First-principles data

compound & symmetry & method & result & experimental value \\
\hline
TaWZr2C4 & Pmm2 & LAK & volume per atom 12.4 Å³ per atom & - \\
wurtzite indium arsenide & P6$_3$mc & GGA-PBEsol & lowest optical phonon frequency at Γ (imaginary shown as negative) 36.90 cm⁻¹; lattice thermal conductivity (κ$_{xx}$ + κ$_{yy}$ + κ$_{zz}$)/3 at 300 K 20.68 W/(m·K); lattice contribution to the thermal conductivity normal to the c axis at 300 K 19.81 W/(m·K); κ$_{ph}$ ∥ c at 300 K 22.41 W/(m·K); κ$_l$,avg (300 K, no isotope scattering) 20.71 W/(m·K) & InAs (P63mc): thermal conductivity 14 W/(m K) (nanostructure, 70 nm, along c, 295 K, 3-omega on suspended single nanowires) \\